Calculated properties

At the r2SCAN+D3(BJ) level, tetragonal TlNa2PO4(100) [I-42m, #121] (14.1 Å thick) shows an E_vac − E_CBM of 3.21 eV.

At the PBEsol level, a neutral Si vacancy (site 3 of 7) in monoclinic Si7Ge4Sn3 [Cm, #8] (42-atom host supercell, chemical potentials taken from the elemental phases) (remark: doubtful) shows a formation energy of 1.29 eV.

According to r2SCAN+rVV10, tetragonal CuTi3(110) [P4/mmm, #123] (8.1 Å thick) has a surface energy of 2.19 J/m2.

At the r2SCAN+rVV10 level, an isolated sheet of monoclinic ThSe2Cl2 [C2/m, #12] (thickness of 3 layers) shows an ionization energy of 6.00 eV.

At the OFR2 level, tetragonal RuTaZr(110) [I4mm, #107] (11.3 Å thick) shows an average DOS within approximately ±0.2 eV of the Fermi level of 0.835 states/eV per atom.

According to PET-OMat-S+D3(BJ) (machine-learned potential), Te substituting for Se (site 1 of 2) in Cu3PS2Se2 [Pmn21] (1 in 8) has a ΔE_sub of 0.58 eV.

According to PBEsol, tetragonal Pt3RuY4 [P4/mmm, #123] (remark: without LO-TO splitting) has a maximum zone-center phonon frequency (no LO-TO splitting) of 220 cm⁻¹.

At the HSEsol level, K on the Sr site in cubic InPd4Sr [F-43m, #216] (dopant: K, 25%) (remark: doubtful) shows an average DOS within approximately ±0.4 eV of the Fermi level of 0.336 states/eV per atom.

According to MACE-MPA-0 (machine-learned potential), tetragonal PtTa [P4/mmm, #123] has a lowest optical-branch frequency at the BZ center (negative for an imaginary mode) of 95.38 cm⁻¹.

At the LDA level, Zn on the In site (site 7 of 8) in monoclinic In8Te3Se3S2 [Pm, #6] (substituted fraction x = 1/16) shows a calculated highest occupied to lowest unoccupied eigenvalue gap of 0.000 eV.

According to PBEsol, tetragonal Bi2La2Cs2Se [I4/mmm, #139] (remark: doubtful: it relaxed to a cell whose proportions differ from the given one's by over 8%) has an average DOS within approximately ±0.4 eV of the Fermi level of 0.436 states/eV per atom.

According to HSE06@PBE, an isolated sheet of 4H-PbI2 (thickness of 4 layers) has a calculated Eg of 2.95 eV. In the lab, PbI2 (P63mc) shows an optical gap of 2.58 eV (nanostructure, 3 layers, 3 nm, 4 K, exciton photoluminescence peak wavelength).

At the PBEsol level, 6H-RuBaO3 [P6_3/mmc, #194] shows an average DOS within approximately ±0.4 eV of the Fermi level of 0.650 states/eV per atom.

According to r2SCAN, Pb4SnSe3TeS [Pm] (remark: doubtful: the gap is so narrow that the bands may be inverted) has a conduction-band effective mass of 0.23 m0.

At the r2SCAN level, orthorhombic Ga2SiO5 [Cmcm, #63] shows an average electronic part of the relative permittivity of 3.445 and an orientationally averaged refractive index in the long-wavelength limit of 1.856.

At the r2SCAN level, Ti6Al3C2N [P6322] shows an average DOS within approximately ±0.4 eV of the Fermi level of 0.390 states/eV per atom and an energy relative to the composition-weighted average of Ti2AlN and Ti2AlC in their P63/mmc forms of -12.36 meV/atom.

According to HSE06, hexagonal AlCrTi4N2(11-20) [P-6m2, #187] (5.9 Å thick) (remark: doubtful) has a maximum spin magnetic moment on a single atom of 3.875 μ_B.

According to PBEsol, orthorhombic Ba2HgAsBi(100) [Cmc2_1, #36] (4.8 Å thick) has a surface energy of 0.57 J/m2.

At the HSE06 level, tetragonal Ga2NiRhSr(100) [I-4m2, #119] (8.2 Å thick) shows a WF of 3.71 eV.

According to r2SCAN+D4, a neutral O vacancy (4-fold site) in monoclinic InBi2O4F [C2/m, #12] (24-atom host supercell, chemical potentials taken from the elemental phases) has a formation energy of 4.12 eV.

According to HSE06, Rh substituting for Zr in La2Zr2O7 [Fd-3m] (1 in 8) (remark: doubtful) has a calculated maximum bandgap in the neighbourhood of the Fermi energy of 1.904 eV.

At the r2SCAN+SOC level, tetragonal RhMo4V5(101) [P4/mmm, #123] (5.9 Å thick) shows a surface energy of 3.16 J/m2.

According to HSE12, orthorhombic In2STe2(100) [Imm2, #44] (6.5 Å thick) has an ionization energy of 6.36 eV.

According to BLYP, orthorhombic In3Rh3Nb3LiNa2 [Imm2, #44] (remark: doubtful: it includes the strain energy of another functional's geometry) has an E_f of -0.09 eV per atom.